Calculations on BaCd2 in Fd-3m, no. 227 (in the unit cell of BaIn2) with PBEsol yield a theoretical Eg of 0.00 eV.
With r²SCAN, we obtain for In5Ga2P7 in I-4m2, no. 119 a heat of formation of -0.39 eV/atom.
With WC, we obtain for ScCu4In in F-43m a N(E) within ~0.2 eV of EF of 0.110 states/eV per atom.
Calculations on FrTl2NbS4 in I-42m, no. 121 (uniaxial strain ε = -1.6% along [110]) with PET-MAD-S 1.6+D3(BJ) (machine-learned potential) yield a V/N of 31.5 Å3/atom.
With HSEsol, we obtain for V10CoNi in C2/m a V/N of 12.1 Å3/atom.
Calculations on TiNI in P4/nmm with LDA+U yield a V/N of 18.5 Å3/atom. When TiNI (Pmmn) is measured, the volume is 20.68 Å³/atom (diffraction).
Calculations on BaPdCdGa in R3m, no. 160 with PET-OMAD-S (machine-learned potential) yield a frequency of the lowest Γ-point optical mode (negative values denote imaginary frequencies) of 61.67 cm-1.
With r²SCAN+SOC, we obtain for BaSrF2 in R-3m (+1.5% biaxial strain in the (0001) plane) a theoretical Eg of 0.00 eV.
Calculations on ZrPtZnIn in F-43m, no. 216 with PBEsol yield a θD^el of 237.3 K.
With PBEsol, we obtain for CoAl in P213, no. 198 a V/N of 11.7 Å3/atom.
With HSE06, we obtain for Cd3Zn3SeTe5 in P3m1 (at 2 GPa) a frequency of the lowest Γ-point optical mode (negative values denote imaginary frequencies) of 19.73 cm-1.
Calculations on HfTiS4 in P2/m with vdW-DF yield a V/N of 23.0 Å3/atom.
Calculations on CoNi3Ga4Ge4 in I-42m, no. 121 with PBEsol yield a N(E) within ~0.4 eV of EF of 0.493 states/eV per atom, a modulus of rigidity (Hill average) of 59.29 GPa, a VRH Young's modulus of 153.0 GPa, a largest normal-mode wavenumber at the simulation cell's Brillouin-zone center of 267.1 cm-1, a mixing energy relative to CoGaGe and NiGaGe in the P4/nmm structure of 5.786 meV/atom and a νH of 0.290.
Calculations on TiVGe in Pmm2, no. 25 with r²SCAN yield a heat of formation of -0.49 eV/atom.
Calculations on Ba3LaC4 in I4/mmm, no. 139 with HSE06 (remark: doubtful: it includes the strain energy of another functional's geometry) yield a heat of formation of 1.33 eV/atom.
Calculations on Cr5Pb in Cmmm, no. 65 with BEEF-vdW (remark: doubtful) yield a net magnetization of 0.34 Bohr magnetons per atom.
Calculations on Pb2SnSSe2 in P-3m1, no. 164 (under biaxial strain of -1% in the (10-10) plane) with HISS yield a theoretical minimum direct band gap of 0.432 eV, a strain energy of 1.709 meV/atom and an average in-plane stress (tensile positive) of -1.000 GPa.
With HISS+SOC, we obtain for ordered RhBiSe0.75S0.25 in R3, no. 146 a theoretical minimum direct band gap of 1.218 eV.
With TASK, we obtain for ordered Mg0.75Hg0.25Se in P-43m, no. 215 a hole effective mass mh* harmonically averaged over directions of 0.537 mₑ.
Calculations on La3AuGa2 in P4/mmm, no. 123 (under biaxial strain of -1.5% in the (001) plane) with r²SCAN (remark: without LO-TO splitting) yield a maximum zone-center phonon frequency (no LO-TO splitting) of 138 cm-1.
With HSE06, we obtain for ordered ZnS0.2Se0.4Te0.4 in R3m, no. 160 a heat of formation of -0.42 eV/atom.
With MACE-MPA-0 (machine-learned potential), we obtain for Nb2FeMn in Fm-3m, no. 225 a heat of formation of -0.09 eV/atom.
With r²SCAN-L, we obtain for Cs2Li2Cd2Te3Se in C2 a V/N of 33.1 Å3/atom.
With GFN1-xTB (tight binding), we obtain for Cu2ZnCl4 in P-42m, no. 111 a CBM effective mass of 0.63 mₑ.
With MS-PBEl, we obtain for TiRh2Li in P4/mmm, no. 123 a heat of formation of -0.65 eV/atom.
With PBEsol, we obtain for In2Al3As5 in I-4m2 (at 1 GPa) a frequency of the lowest Γ-point optical mode (negative values denote imaginary frequencies) of 46.05 cm-1.
Calculations on BaLaPd2 in P4/mmm with PBEsol yield a single-crystal elastic constant C13 of 32.93 GPa, a single-crystal elastic constant C33 of 91.50 GPa, a single-crystal elastic constant C44 of 13.52 GPa, a Drude plasma energy ħω_p averaged over directions of 4.179 eV, a ħω_p,ab of 4.490 eV and a c-axis Drude plasma frequency of 3.477 eV.
Calculations on CdAs2 in I4122, no. 98 (under biaxial strain of -3% in the (001) plane) with PBEsol yield a frequency of the lowest Γ-point optical mode (negative values denote imaginary frequencies) of 46.35 cm-1.
With HSEsol, we obtain for CaInVF6 in P312, no. 149 (uniaxial strain ε = -2.25% along [0001]) a frequency of the lowest Γ-point optical mode (negative values denote imaginary frequencies) of 54.89 cm-1.
Calculations on BaOsAsO6 in P312, no. 149 with r²SCAN+rVV10 (remark: not the ground state) yield a heat of formation of -1.82 eV/atom.
Calculations on ordered Na0.5Li0.5SnI3 in R3, no. 146 with PET-MAD-S 1.6 (machine-learned potential) yield a modulus of rigidity (Hill average) of 6.95 GPa, a VRH Young's modulus of 17.97 GPa, a single-crystal elastic constant C11 of 21.26 GPa, a single-crystal elastic constant C12 of 9.82 GPa, a single-crystal elastic constant C13 of 11.06 GPa and a single-crystal elastic constant C33 of 24.74 GPa.
With BEEF-vdW, we obtain for ordered TlO3Br0.5Cl0.5 in R3m, no. 160 a mixing energy relative to TlO3Cl and TlO3Br in the R3m structure of 2.563 meV/atom.